crystal  symmetry  case  method  remark  result  observed
rock-salt LaSb  Fm-3m  at 0.5 GPa  AM05  -  average volume per atom 33 Å^3/atom  LaSb (Fm-3m) at ambient pressure: volume 34.17 Å³/atom (diffraction)
Ga3Sc2AlN6  P3m1  uniaxial [0001] strain of +2%  MACE-MPA-0 (machine-learned potential)  -  average volume per atom 10 Å^3/atom  -
PbSi2N4  I-42d  -  GFN1-xTB (tight binding)  -  average volume per atom 13 Å^3/atom  -
ordered Si1.5Ge0.5C  Pmm2  under biaxial strain of -0.8% in the (010) plane  DFT (PBEsol)  doubtful: the k-mesh, or the interpolation on it, may be too coarse  strain energy Es 1.646 meV atom⁻¹; ⟨σ∥⟩ (tension positive) -2.222 GPa  -